Simulation summary

According to DD-RSH-CAM, InGa3N4 (space group Cm, #8) has a bandgap calculated with the DD-RSH-CAM functional of 2.44 eV. As measured, In0.25Ga0.75N (alloy, wurtzite, P63mc) has a band gap of 2.71 eV (film, spectroscopic ellipsometry).

According to r2SCAN+rVV10, the SbXe8I7F56(110) surface (space group I4, #79) has a surface formation energy of 0.16 J/m².

According to TASK, Cd2Ge2As3P (space group C2, #5) has an excess of the minimum direct energy gap over E_g (DFT, TASK functional) of 0.00 eV.

At the r2SCAN level, cadmium tin phosphide chalcopyrite shows a ΔE_f of -0.18 eV/atom. Experiment gives CdSnP2 (I-42d) a formation enthalpy of -89.8 kJ/mol.